Relaxed structures from a DFT study of Al on Si's site in SiO2 (P3221)

They can include metastable forms and reference structures, such as a clean host or a free molecule. Learned potentials proposed many of the starting structures, and made any amorphous part.

A periodic cell (AlO48Si23, charge -1), relaxed in r2SCAN with forces of up to 0.17 eV/Å left:
72
Lattice="-4.9196 -8.521 0 -9.8392 0 0 0 0 -10.8317" pbc="T T T"
Si -13.428 -6.25 -10.823
Si -8.506 -6.243 -10.819
Si -6.096 -1.992 -10.803
O -11.957 -5.984 -10.23
O -7.044 -6 -10.177
O -9.521 -1.841 -10.244
O -4.628 -1.752 -10.177
O -9.511 -6.728 -9.665
O -4.59 -6.733 -9.651
O -7.093 -2.531 -9.662
O -2.168 -2.516 -9.689
Si -11.003 -6.58 -9.044
Si -6.042 -6.489 -8.999
Si -8.566 -2.313 -9.01
Si -3.615 -2.257 -9.024
O -11.524 -7.972 -8.516
O -9.087 -3.758 -8.473
O -6.572 -7.88 -8.381
O -4.135 -3.628 -8.36
O -10.955 -5.466 -7.854
O -3.511 -1.133 -7.874
O -5.997 -5.371 -7.834
O -8.604 -1.274 -7.824
Si -10.002 -4.313 -7.264
Si -5.083 -4.207 -7.179
Al -7.613 0 -7.222
Si -2.574 0.001 -7.221
O -8.431 -7.387 -6.569
O -13.525 -7.245 -6.621
O -10.916 -3.149 -6.609
O -6.037 -3.054 -6.59
O -9.055 -4.892 -6.082
O -1.651 -0.64 -6.062
O -4.169 -4.761 -5.969
O -6.606 -0.549 -5.924
Si -8.535 -6.263 -5.418
Si -3.648 -6.207 -5.434
Si -10.961 -2.031 -5.444
Si -6.084 -1.942 -5.399
O -12.014 -5.99 -4.78
O -7.089 -6.005 -4.752
O -9.509 -1.789 -4.792
O -4.592 -1.795 -4.778
O -9.549 -6.769 -4.266
O -2.124 -2.52 -4.266
O -4.603 -6.682 -4.201
O -7.037 -2.539 -4.213
Si -11.016 -6.529 -3.639
Si -6.071 -6.486 -3.592
Si -8.508 -2.272 -3.62
Si -3.586 -2.278 -3.623
O -11.527 -7.901 -2.965
O -6.574 -7.884 -2.961
O -9.06 -3.647 -2.979
O -4.104 -3.647 -2.942
O -10.915 -5.427 -2.456
O -8.477 -1.143 -2.458
O -3.513 -1.143 -2.465
O -6.037 -5.37 -2.421
Si -9.989 -4.277 -1.819
Si -5.067 -4.244 -1.791
Si -7.542 0 -1.805
Si -2.588 0.001 -1.805
O -13.397 -7.379 -1.153
O -10.959 -3.15 -1.191
O -5.995 -3.093 -1.155
O -8.433 -7.376 -1.147
O -9.026 -4.873 -0.667
O -4.139 -4.874 -0.631
O -6.607 -0.62 -0.645
O -1.655 -0.636 -0.649
Si -10.991 -2.035 -0.019

A periodic cell (AlO48Si23, charge +1), relaxed in r2SCAN with forces of up to 0.14 eV/Å left:
72
Lattice="-4.9196 -8.521 0 -9.8392 0 0 0 0 -10.8317" pbc="T T T"
Si -13.432 -6.242 -10.824
Si -8.477 -6.233 -10.826
Si -6.073 -1.981 -10.821
O -11.953 -6.002 -10.218
O -7.012 -6 -10.196
O -9.522 -1.821 -10.244
O -4.624 -1.729 -10.163
O -7.082 -2.537 -9.685
O -2.16 -2.499 -9.67
O -9.475 -6.681 -9.639
O -4.566 -6.735 -9.634
Si -8.555 -2.332 -9.051
Si -10.961 -6.514 -9.043
Si -6.036 -6.501 -9.006
Si -3.611 -2.242 -9.011
O -11.483 -7.925 -8.488
O -6.566 -7.893 -8.389
O -9.072 -3.735 -8.437
O -4.14 -3.621 -8.367
O -8.569 -1.252 -7.872
O -3.522 -1.126 -7.851
O -10.959 -5.424 -7.843
O -5.992 -5.391 -7.832
Al -12.515 -8.509 -7.232
Si -7.499 -8.504 -7.22
Si -10.001 -4.278 -7.226
Si -5.079 -4.224 -7.201
O -8.438 -7.36 -6.583
O -13.482 -7.243 -6.577
O -10.914 -3.107 -6.6
O -6.036 -3.084 -6.575
O -9.064 -4.872 -6.055
O -1.651 -0.6 -6.05
O -4.152 -4.767 -5.988
O -6.578 -0.585 -5.964
Si -8.532 -6.251 -5.416
Si -3.637 -6.177 -5.384
Si -10.964 -1.992 -5.43
Si -6.056 -1.984 -5.384
O -4.579 -1.797 -4.775
O -9.5 -1.746 -4.797
O -12.005 -5.967 -4.747
O -7.086 -5.989 -4.748
O -9.547 -6.78 -4.271
O -4.612 -6.699 -4.201
O -7.056 -2.501 -4.217
O -2.109 -2.493 -4.246
Si -10.998 -6.534 -3.613
Si -6.091 -6.491 -3.581
Si -8.534 -2.256 -3.609
Si -3.573 -2.272 -3.605
O -11.538 -7.917 -2.984
O -6.598 -7.884 -2.96
O -4.093 -3.658 -2.961
O -9.076 -3.639 -2.991
O -10.898 -5.447 -2.421
O -6.013 -5.374 -2.416
O -8.482 -1.146 -2.436
O -3.536 -1.146 -2.446
Si -12.464 -8.517 -1.803
Si -9.974 -4.277 -1.811
Si -5.047 -4.241 -1.794
Si -2.602 -0.002 -1.799
O -13.389 -7.364 -1.156
O -10.949 -3.164 -1.164
O -5.972 -3.077 -1.173
O -8.448 -7.388 -1.127
O -8.993 -4.862 -0.67
O -1.653 -0.634 -0.656
O -4.119 -4.856 -0.624
O -6.608 -0.602 -0.633
Si -11.004 -2.026 -0.018

A periodic cell (AlO48Si23, charge +3), relaxed in r2SCAN with forces of up to 0.14 eV/Å left:
72
Lattice="-4.9196 -8.521 0 -9.8392 0 0 0 0 -10.8317" pbc="T T T"
Si -13.434 -6.236 -10.829
Si -8.456 -6.224 -10.828
O -11.946 -6.007 -10.24
O -6.99 -5.988 -10.196
O -9.543 -1.855 -10.219
O -4.645 -1.689 -10.15
O -7.086 -2.585 -9.719
O -2.196 -2.532 -9.705
O -4.551 -6.73 -9.624
O -9.461 -6.647 -9.635
Si -10.958 -6.507 -9.059
Si -8.548 -2.371 -9.053
Si -6.027 -6.507 -9.003
Si -3.63 -2.245 -9.017
O -11.461 -7.933 -8.512
O -6.565 -7.912 -8.42
O -9.056 -3.769 -8.42
O -4.19 -3.619 -8.395
O -8.521 -1.271 -7.888
O -10.986 -5.428 -7.848
O -5.993 -5.422 -7.803
O -3.503 -1.147 -7.842
Al -12.486 -8.51 -7.243
Si -7.486 -8.506 -7.233
Si -10.02 -4.285 -7.226
Si -5.089 -4.229 -7.207
O -8.414 -7.346 -6.602
O -13.451 -7.242 -6.579
O -10.913 -3.081 -6.628
O -6.042 -3.092 -6.556
O -1.636 -0.582 -6.054
O -9.121 -4.887 -6.031
O -4.132 -4.757 -6.01
O -6.554 -0.581 -5.97
Si -8.561 -6.263 -5.414
Si -3.644 -6.167 -5.389
Si -10.954 -1.98 -5.441
Si -6.047 -1.982 -5.372
O -4.567 -1.796 -4.769
O -9.486 -1.744 -4.809
O -12.031 -5.959 -4.71
O -7.142 -5.964 -4.707
O -9.587 -6.843 -4.303
O -2.095 -2.489 -4.257
O -4.659 -6.702 -4.247
O -7.049 -2.482 -4.2
Si -11.017 -6.57 -3.604
Si -6.117 -6.491 -3.577
Si -8.539 -2.266 -3.609
Si -3.559 -2.283 -3.605
O -11.579 -7.95 -2.993
O -6.614 -7.892 -2.966
O -9.082 -3.667 -3.029
O -4.073 -3.686 -2.984
O -10.868 -5.497 -2.404
O -5.998 -5.384 -2.405
O -8.517 -1.175 -2.415
O -3.53 -1.177 -2.425
Si -9.959 -4.297 -1.829
Si -5.03 -4.24 -1.805
Si -7.582 -0.009 -1.801
Si -2.599 -0.016 -1.795
O -13.411 -7.356 -1.165
O -10.934 -3.179 -1.183
O -5.937 -3.048 -1.203
O -8.439 -7.397 -1.114
O -8.959 -4.853 -0.687
O -1.64 -0.647 -0.659
O -4.114 -4.842 -0.617
O -6.649 -0.6 -0.62
Si -11.012 -2.05 -0.026
Si -6.079 -1.975 0

A periodic cell (AlO48Si23, atomic moments summing to 0.9 μB), relaxed in r2SCAN with forces of up to 0.15 eV/Å left:
72
Lattice="-4.9196 -8.521 0 -9.8392 0 0 0 0 -10.8317" pbc="T T T"
Si -13.446 -6.252 -10.83
Si -8.5 -6.246 -10.828
Si -6.088 -1.992 -10.818
O -11.97 -6.009 -10.217
O -7.042 -6.001 -10.183
O -9.526 -1.822 -10.237
O -4.629 -1.747 -10.177
O -9.501 -6.732 -9.659
O -7.086 -2.532 -9.669
O -2.164 -2.514 -9.685
O -4.589 -6.738 -9.644
Si -10.981 -6.546 -9.05
Si -6.049 -6.497 -9.004
Si -8.561 -2.333 -9.041
Si -3.614 -2.255 -9.026
O -11.519 -7.956 -8.5
O -9.081 -3.75 -8.451
O -6.572 -7.888 -8.381
O -4.133 -3.634 -8.372
O -3.523 -1.134 -7.87
O -10.949 -5.461 -7.846
O -5.999 -5.38 -7.837
O -8.599 -1.272 -7.844
Al -12.538 -8.52 -7.22
Si -7.501 -8.52 -7.222
Si -10.002 -4.304 -7.238
Si -5.08 -4.217 -7.201
O -8.443 -7.386 -6.573
O -13.515 -7.244 -6.604
O -10.922 -3.141 -6.606
O -6.03 -3.061 -6.598
O -9.054 -4.888 -6.068
O -1.652 -0.632 -6.062
O -4.16 -4.768 -5.987
O -6.601 -0.568 -5.943
Si -8.534 -6.268 -5.415
Si -3.64 -6.186 -5.405
Si -10.969 -2.022 -5.439
Si -6.062 -1.977 -5.394
O -12.006 -5.989 -4.774
O -7.085 -6.006 -4.756
O -9.508 -1.783 -4.8
O -4.584 -1.787 -4.781
O -9.549 -6.775 -4.265
O -2.123 -2.518 -4.26
O -4.607 -6.701 -4.21
O -7.052 -2.514 -4.227
Si -11.008 -6.529 -3.624
Si -6.081 -6.496 -3.591
Si -8.526 -2.269 -3.614
Si -3.581 -2.274 -3.615
O -11.534 -7.905 -2.971
O -6.578 -7.891 -2.961
O -9.055 -3.651 -2.979
O -4.109 -3.648 -2.956
O -8.483 -1.144 -2.454
O -3.522 -1.143 -2.461
O -10.916 -5.426 -2.446
O -6.023 -5.376 -2.428
Si -9.984 -4.276 -1.815
Si -5.063 -4.244 -1.796
Si -7.547 0 -1.806
Si -2.595 0 -1.805
O -13.402 -7.377 -1.157
O -10.946 -3.145 -1.183
O -5.995 -3.095 -1.165
O -8.443 -7.378 -1.149
O -9.031 -4.873 -0.655
O -4.133 -4.868 -0.632
O -6.616 -0.616 -0.638
O -1.659 -0.629 -0.648
Si -11.002 -2.025 -0.021

A periodic cell (AlO48Si23, charge +2, atomic moments summing to 2.6 μB), relaxed in r2SCAN with forces of up to 0.13 eV/Å left:
72
Lattice="-4.9196 -8.521 0 -9.8392 0 0 0 0 -10.8317" pbc="T T T"
Si -13.443 -6.246 -10.825
Si -6.073 -1.978 -10.828
O -11.956 -6.025 -10.22
O -7.005 -5.992 -10.2
O -9.525 -1.823 -10.233
O -4.628 -1.724 -10.161
O -9.467 -6.694 -9.651
O -7.072 -2.547 -9.682
O -2.163 -2.502 -9.675
O -4.564 -6.742 -9.624
Si -10.947 -6.511 -9.058
Si -8.547 -2.356 -9.061
Si -6.039 -6.505 -9.007
Si -3.612 -2.243 -9.014
O -11.486 -7.916 -8.466
O -6.576 -7.895 -8.394
O -9.077 -3.748 -8.434
O -4.141 -3.626 -8.379
O -8.574 -1.264 -7.881
O -10.952 -5.439 -7.842
O -5.993 -5.395 -7.829
O -3.526 -1.135 -7.845
Al -12.535 -8.511 -7.215
Si -7.502 -8.508 -7.221
Si -10.011 -4.28 -7.216
Si -5.085 -4.217 -7.214
O -8.437 -7.355 -6.588
O -13.496 -7.236 -6.558
O -10.918 -3.1 -6.606
O -6.031 -3.061 -6.592
O -1.653 -0.6 -6.05
O -9.072 -4.87 -6.047
O -4.158 -4.753 -5.993
O -6.572 -0.577 -5.96
Si -8.535 -6.254 -5.414
Si -3.637 -6.149 -5.375
Si -10.967 -1.99 -5.427
Si -6.033 -1.985 -5.379
O -9.496 -1.754 -4.803
O -4.561 -1.792 -4.771
O -12.004 -5.963 -4.745
O -7.093 -5.983 -4.748
O -9.558 -6.783 -4.277
O -4.62 -6.695 -4.21
O -7.05 -2.479 -4.223
O -2.101 -2.503 -4.241
Si -11.002 -6.537 -3.604
Si -6.103 -6.494 -3.583
Si -8.532 -2.259 -3.608
Si -3.563 -2.279 -3.599
O -11.552 -7.917 -2.984
O -6.602 -7.891 -2.972
O -9.061 -3.653 -3
O -4.089 -3.666 -2.963
O -10.892 -5.448 -2.417
O -5.999 -5.38 -2.419
O -8.486 -1.153 -2.431
O -3.528 -1.158 -2.433
Si -12.474 -8.519 -1.799
Si -9.965 -4.276 -1.817
Si -5.043 -4.24 -1.791
Si -2.6 -0.001 -1.802
O -13.402 -7.363 -1.159
O -10.92 -3.148 -1.166
O -5.969 -3.071 -1.181
O -8.441 -7.37 -1.148
O -8.993 -4.853 -0.66
O -4.124 -4.855 -0.614
O -6.625 -0.599 -0.619
O -1.655 -0.623 -0.649
Si -8.467 -6.231 0
Si -1.173 -2.016 -0.017

A periodic cell (AlO108Si53, charge -1), relaxed in r2SCAN:
162
Lattice="7.3794 -4.2605 -10.8317 0 8.521 -10.8317 7.3794 4.2605 10.8317" pbc="T T T"
O 8.602 5.545 -17.438
O 5.702 3.625 -16.89
Si 6.249 2.241 -16.272
O 7.7 2.466 -15.616
O 7.691 6.106 -15.011
Si 11.108 6.281 -14.463
Si 8.705 1.98 -14.447
Si 6.216 6.293 -14.414
O 8.145 0.611 -13.798
O 5.702 4.898 -13.786
O 10.599 4.904 -13.797
O 8.745 3.11 -13.285
O 11.19 7.392 -13.283
O 6.228 7.412 -13.244
Si 7.207 0 -12.637
Si 4.763 4.266 -12.635
Si 9.669 4.265 -12.647
O 6.266 1.143 -11.995
O 3.811 5.391 -11.991
O 8.727 5.397 -11.988
O 8.142 -0.613 -11.475
O 5.697 3.647 -11.469
O 10.606 3.649 -11.479
O 3.217 7.877 -11.478
O 8.135 7.904 -11.465
O 13.08 7.883 -11.487
Si 6.212 2.261 -10.829
Si 11.137 2.268 -10.842
Si 3.727 6.502 -10.811
Si 8.66 6.519 -10.829
O 7.676 2.484 -10.194
O 5.196 6.739 -10.185
O 10.12 6.762 -10.188
O 7.699 -2.47 -9.659
O 5.209 1.775 -9.661
O 10.138 1.76 -9.676
O 2.734 5.969 -9.662
O 7.661 6.01 -9.666
O 12.588 6.009 -9.687
Si 6.249 -2.243 -9.002
Si 3.753 2.013 -9.011
Si 8.681 1.99 -9.028
Si 1.258 6.199 -9.023
Si 6.201 6.252 -9.02
Si 11.138 6.263 -9.035
O 3.213 9.097 -8.511
O 8.162 0.617 -8.367
O 5.688 4.871 -8.366
O 10.615 4.883 -8.388
O 8.162 9.137 -8.385
O 13.081 9.155 -8.384
O 8.744 3.12 -7.873
O 6.294 7.374 -7.864
O 11.218 7.385 -7.876
O 6.292 -1.126 -7.834
O 3.819 3.12 -7.838
O 1.222 7.236 -7.834
Si 7.21 0.034 -7.192
Si 4.734 4.288 -7.195
Si 9.681 4.261 -7.227
Al 2.207 8.521 -7.22
Si 7.221 8.52 -7.221
Si 12.16 8.52 -7.221
O 11.199 1.14 -6.605
O 6.251 1.208 -6.626
O 3.797 5.43 -6.574
O 8.747 5.405 -6.584
O 13.671 5.387 -6.611
O 6.295 9.667 -6.578
O 11.218 9.656 -6.566
O 3.238 -0.623 -6.056
O 0.781 3.641 -6.078
O 10.613 3.637 -6.065
O 8.158 7.901 -6.054
O 8.099 -0.495 -5.955
O 5.669 3.678 -6.021
O 3.216 7.944 -5.931
Si 3.76 -2.003 -5.407
Si 8.638 -1.938 -5.419
Si 11.132 2.247 -5.432
Si 1.301 2.269 -5.416
Si 6.201 2.283 -5.419
Si 8.69 6.52 -5.416
Si 3.744 6.56 -5.398
O 5.21 -1.75 -4.756
O 10.115 -1.708 -4.78
O 2.757 2.501 -4.766
O 7.664 2.501 -4.776
O 12.588 2.486 -4.782
O 5.245 6.708 -4.793
O 10.159 6.752 -4.791
O 5.212 1.749 -4.255
O 10.125 1.751 -4.268
O 12.618 5.997 -4.274
O 5.199 10.305 -4.257
O 10.122 10.281 -4.254
O 2.797 5.967 -4.204
O 7.711 6.006 -4.238
Si 3.758 1.991 -3.602
Si 8.67 1.994 -3.617
Si 13.591 1.999 -3.613
Si 6.232 6.224 -3.625
Si 11.165 6.25 -3.626
Si 8.66 10.523 -3.615
O 3.227 0.609 -2.966
O 8.143 0.622 -2.957
O 13.078 0.613 -2.973
O 5.719 4.84 -2.976
O 10.628 4.877 -2.972
O 8.134 9.137 -2.98
O 8.759 3.118 -2.455
O 6.288 7.339 -2.454
O 11.23 7.372 -2.464
O 8.725 11.644 -2.455
O 3.838 3.103 -2.431
O 13.644 3.119 -2.449
Si 2.288 -0.005 -1.798
Si 7.199 0.017 -1.791
Si 12.143 -0.005 -1.807
Si 4.771 4.259 -1.804
Si 9.692 4.261 -1.805
Si 7.2 8.504 -1.821
O 1.363 1.151 -1.161
O 6.287 1.181 -1.156
O 3.837 5.415 -1.179
O 8.761 5.405 -1.155
O 6.23 9.631 -1.198
O 11.231 1.151 -1.148
O 8.143 7.9 -0.654
O 10.628 3.644 -0.639
O 5.716 3.678 -0.631
Si 1.323 2.278 0.003
Si 6.23 2.294 0.017
Si 11.164 2.271 0.015
Si 8.671 6.529 0.007
Si 6.215 10.749 -0.028
O 7.708 2.511 0.631
O 2.794 2.552 0.592
O 5.213 6.771 0.641
O 7.688 10.938 0.572
O 12.618 2.522 0.663
O 10.126 6.771 0.658
O 5.242 1.809 1.183
O 10.159 1.766 1.179
O 7.664 6.02 1.165
Si 3.741 1.96 1.787
Si 8.691 1.998 1.806
Si 6.2 6.238 1.806
O 8.099 9.015 2.343
O 5.668 4.842 2.409
O 10.614 4.883 2.453
O 3.794 3.092 2.961
O 8.748 3.115 2.973
O 6.249 7.314 3.013
Si 4.732 4.233 3.583
Si 9.682 4.259 3.616
Si 7.21 8.486 3.579
O 8.746 5.399 4.262
O 5.687 3.648 4.752
Si 6.202 2.269 5.408
O 7.662 2.511 6.053
O 7.675 6.037 6.583

A periodic cell (AlO48Si23, charge -1), relaxed in HSE06:
72
Lattice="-4.9196 -8.521 0 -9.8392 0 0 0 0 -10.8317" pbc="T T T"
Si -13.433 -6.253 -10.826
Si -8.506 -6.249 -10.823
Si -6.099 -1.997 -10.806
O -11.97 -5.985 -10.226
O -7.054 -6.001 -10.171
O -9.536 -1.841 -10.237
O -4.64 -1.753 -10.168
O -9.516 -6.726 -9.678
O -4.6 -6.728 -9.66
O -7.102 -2.528 -9.673
O -2.181 -2.514 -9.7
Si -11.002 -6.567 -9.05
Si -6.045 -6.484 -9.001
Si -8.571 -2.314 -9.015
Si -3.619 -2.25 -9.026
O -11.519 -7.95 -8.514
O -9.086 -3.751 -8.464
O -6.566 -7.87 -8.37
O -4.13 -3.615 -8.353
O -10.949 -5.458 -7.861
O -3.503 -1.122 -7.885
O -5.987 -5.363 -7.845
O -8.593 -1.272 -7.838
Si -9.997 -4.315 -7.261
Si -5.077 -4.205 -7.181
Al -7.603 0 -7.221
Si -2.567 0.001 -7.221
O -8.422 -7.397 -6.558
O -13.512 -7.246 -6.608
O -10.906 -3.156 -6.599
O -6.029 -3.061 -6.584
O -9.053 -4.905 -6.088
O -1.648 -0.651 -6.071
O -4.169 -4.769 -5.976
O -6.603 -0.57 -5.925
Si -8.539 -6.271 -5.416
Si -3.652 -6.207 -5.428
Si -10.965 -2.036 -5.441
Si -6.084 -1.954 -5.393
O -12.023 -5.994 -4.77
O -9.519 -1.795 -4.783
O -4.598 -1.797 -4.765
O -7.102 -6.008 -4.742
O -9.56 -6.769 -4.275
O -2.134 -2.52 -4.272
O -4.617 -6.682 -4.208
O -7.05 -2.539 -4.216
Si -11.019 -6.524 -3.636
Si -6.077 -6.481 -3.59
Si -8.513 -2.269 -3.617
Si -3.586 -2.272 -3.62
O -11.525 -7.891 -2.957
O -9.055 -3.639 -2.967
O -6.569 -7.874 -2.949
O -4.1 -3.634 -2.933
O -10.91 -5.417 -2.465
O -8.471 -1.134 -2.466
O -3.505 -1.132 -2.474
O -6.03 -5.36 -2.43
Si -9.984 -4.278 -1.818
Si -5.062 -4.242 -1.793
Si -7.539 0 -1.806
Si -2.581 0.001 -1.806
O -10.952 -3.159 -1.182
O -13.391 -7.386 -1.146
O -8.425 -7.387 -1.139
O -5.989 -3.102 -1.147
O -9.024 -4.886 -0.676
O -6.608 -0.63 -0.652
O -1.653 -0.647 -0.66
O -4.137 -4.882 -0.642
Si -10.997 -2.041 -0.021

A periodic cell (AlO48Si23, net moment 1 μB), relaxed in HSE06:
72
Lattice="-4.9196 -8.521 0 -9.8392 0 0 0 0 -10.8317" pbc="T T T"
Si -6.083 -2.01 -10.821
O -9.53 -1.875 -10.283
O -12.02 -6.11 -10.163
O -7.057 -5.978 -10.168
O -4.634 -1.752 -10.17
O -4.63 -6.762 -9.658
O -9.503 -6.727 -9.686
O -7.088 -2.542 -9.682
O -2.171 -2.524 -9.7
Si -10.938 -6.474 -9.051
Si -8.565 -2.322 -9.067
Si -6.068 -6.483 -8.99
Si -3.611 -2.257 -9.029
O -11.463 -7.949 -8.442
O -6.596 -7.865 -8.367
O -9.071 -3.727 -8.434
O -4.114 -3.631 -8.362
O -8.593 -1.209 -7.94
O -3.521 -1.126 -7.885
O -10.912 -5.448 -7.832
O -5.985 -5.365 -7.835
Si -7.512 -8.518 -7.216
Si -9.965 -4.277 -7.216
Si -5.069 -4.204 -7.189
Al -7.708 -0.02 -7.125
O -8.458 -7.39 -6.566
O -13.519 -7.201 -6.608
O -10.907 -3.137 -6.588
O -6.022 -3.044 -6.615
O -9.041 -4.893 -6.054
O -1.665 -0.637 -6.064
O -4.174 -4.741 -5.959
O -6.556 -0.558 -5.981
Si -8.537 -6.277 -5.401
Si -3.657 -6.17 -5.404
Si -10.977 -2.016 -5.426
Si -6.052 -1.961 -5.411
O -12.016 -5.991 -4.773
O -9.513 -1.768 -4.803
O -4.583 -1.79 -4.772
O -7.093 -6.027 -4.741
O -9.561 -6.778 -4.264
O -7.057 -2.498 -4.255
O -2.126 -2.511 -4.251
O -4.609 -6.686 -4.199
Si -11.02 -6.529 -3.63
Si -6.074 -6.497 -3.583
Si -8.519 -2.266 -3.629
Si -3.585 -2.273 -3.61
O -11.535 -7.902 -2.965
O -6.567 -7.894 -2.954
O -9.054 -3.645 -2.993
O -4.1 -3.647 -2.945
O -10.914 -5.429 -2.454
O -8.468 -1.155 -2.46
O -3.523 -1.138 -2.461
O -6.022 -5.382 -2.414
Si -9.989 -4.271 -1.838
Si -5.049 -4.258 -1.797
Si -7.538 -0.017 -1.809
Si -2.585 -0.007 -1.809
O -13.404 -7.408 -1.155
O -8.421 -7.378 -1.15
O -10.971 -3.162 -1.209
O -5.975 -3.11 -1.161
O -9.047 -4.877 -0.67
O -1.662 -0.646 -0.654
O -4.116 -4.895 -0.637
O -6.613 -0.63 -0.635
Si -3.649 -6.292 -0.003
Si -8.486 -6.235 -0.02
Si -11.007 -2.049 -0.041

A periodic cell (AlO48Si23, charge +1), relaxed in HSE06 with forces of up to 0.14 eV/Å left:
72
Lattice="-4.9196 -8.521 0 -9.8392 0 0 0 0 -10.8317" pbc="T T T"
Si -13.443 -6.248 -10.829
Si -8.477 -6.239 -10.83
Si -6.07 -1.987 -10.83
O -11.971 -6.006 -10.211
O -7.022 -6.001 -10.19
O -9.536 -1.821 -10.233
O -4.636 -1.728 -10.153
O -7.087 -2.527 -9.695
O -2.169 -2.498 -9.679
O -9.483 -6.676 -9.648
O -4.574 -6.736 -9.639
Si -8.555 -2.335 -9.06
Si -10.96 -6.492 -9.05
Si -6.039 -6.498 -9.012
Si -3.612 -2.232 -9.015
O -11.483 -7.905 -8.493
O -6.559 -7.884 -8.38
O -9.068 -3.721 -8.42
O -4.134 -3.607 -8.363
O -8.555 -1.246 -7.885
O -3.513 -1.117 -7.861
O -10.957 -5.418 -7.843
O -5.984 -5.386 -7.843
Al -12.505 -8.503 -7.232
Si -7.491 -8.505 -7.22
Si -9.998 -4.282 -7.221
Si -5.073 -4.225 -7.213
O -8.43 -7.371 -6.574
O -13.469 -7.242 -6.561
O -10.904 -3.111 -6.591
O -6.027 -3.094 -6.569
O -9.062 -4.886 -6.059
O -1.645 -0.609 -6.059
O -4.151 -4.777 -6.003
O -6.575 -0.616 -5.977
Si -8.538 -6.262 -5.413
Si -3.641 -6.172 -5.37
Si -10.969 -1.996 -5.427
Si -6.045 -2.007 -5.374
O -4.582 -1.802 -4.758
O -9.507 -1.747 -4.793
O -12.013 -5.975 -4.739
O -7.101 -5.992 -4.742
O -9.563 -6.785 -4.281
O -2.115 -2.494 -4.25
O -4.631 -6.696 -4.211
O -7.073 -2.491 -4.227
Si -11 -6.529 -3.608
Si -6.102 -6.485 -3.58
Si -3.568 -2.269 -3.596
Si -8.544 -2.25 -3.603
O -11.536 -7.91 -2.979
O -6.594 -7.875 -2.951
O -4.086 -3.652 -2.953
O -9.074 -3.629 -2.979
O -3.527 -1.138 -2.45
O -10.89 -5.439 -2.428
O -6.008 -5.365 -2.429
O -8.477 -1.135 -2.442
Si -12.46 -8.513 -1.802
Si -9.97 -4.279 -1.808
Si -5.043 -4.243 -1.796
Si -2.596 0 -1.798
O -13.386 -7.371 -1.151
O -10.939 -3.169 -1.156
O -5.966 -3.086 -1.169
O -8.444 -7.396 -1.121
O -8.991 -4.872 -0.674
O -1.651 -0.64 -0.661
O -4.121 -4.865 -0.63
O -6.607 -0.613 -0.641
Si -1.172 -2.029 -0.02

A periodic cell (AlO48Si23, charge +1, net moment 2 μB), relaxed in HSE06 with forces of up to 0.12 eV/Å left:
72
Lattice="-4.9196 -8.521 0 -9.8392 0 0 0 0 -10.8317" pbc="T T T"
O -11.973 -5.935 -10.261
O -9.524 -1.844 -10.278
O -7.033 -6.025 -10.212
O -4.602 -1.71 -10.188
O -9.507 -6.694 -9.684
O -7.037 -2.519 -9.693
O -2.147 -2.487 -9.663
O -4.565 -6.744 -9.63
Si -8.526 -2.371 -9.16
Si -10.982 -6.449 -9.1
Si -6.047 -6.513 -9.034
Si -3.605 -2.224 -9.027
O -11.56 -7.81 -8.487
O -6.552 -7.891 -8.373
O -4.152 -3.599 -8.394
O -8.993 -3.626 -8.306
O -8.584 -1.155 -7.99
O -10.921 -5.352 -7.91
O -6.001 -5.386 -7.875
O -3.52 -1.119 -7.862
Al -12.368 -8.516 -7.205
Si -7.496 -8.51 -7.217
Si -9.998 -4.262 -7.183
Si -5.083 -4.231 -7.25
O -8.438 -7.373 -6.58
O -10.918 -3.106 -6.566
O -6.011 -3.138 -6.534
O -13.532 -7.349 -6.449
O -4.084 -4.868 -6.121
O -1.644 -0.61 -6.052
O -9.08 -4.898 -6.032
O -6.63 -0.677 -5.917
Si -8.529 -6.276 -5.407
Si -10.968 -1.989 -5.398
Si -3.617 -6.128 -5.277
Si -6.062 -2.052 -5.331
O -7.074 -6.015 -4.766
O -9.486 -1.758 -4.8
O -11.965 -5.998 -4.748
O -4.583 -1.826 -4.748
O -9.528 -6.801 -4.254
O -4.612 -6.668 -4.161
O -7.055 -2.576 -4.175
O -2.11 -2.489 -4.221
Si -10.963 -6.548 -3.581
Si -6.117 -6.486 -3.564
Si -8.527 -2.27 -3.597
Si -3.574 -2.282 -3.581
O -11.539 -7.914 -2.972
O -6.591 -7.892 -2.96
O -4.085 -3.683 -2.96
O -9.097 -3.638 -2.978
O -10.89 -5.451 -2.412
O -6.051 -5.358 -2.423
O -3.533 -1.153 -2.43
O -8.48 -1.141 -2.444
Si -12.473 -8.514 -1.799
Si -7.528 -8.517 -1.801
Si -9.99 -4.269 -1.8
Si -5.068 -4.241 -1.803
O -13.401 -7.364 -1.159
O -8.454 -7.361 -1.172
O -10.973 -3.153 -1.177
O -5.966 -3.052 -1.202
O -4.181 -4.868 -0.619
O -9.013 -4.835 -0.641
O -6.624 -0.593 -0.623
O -1.668 -0.618 -0.644
Si -8.497 -6.233 -0.02
Si -3.608 -6.237 -0.004
Si -6.038 -1.961 -0.026
Si -1.192 -2.023 -0.037
